DFT results

wurtzite GaP (P63mc), -0.75% biaxial strain in the (0001) plane; DFT-PBE; atomic volume 20.6 Å³ per atom; vs experimental value: unstrained GaP (F-43m): volume 20.24 Å³/atom (diffraction)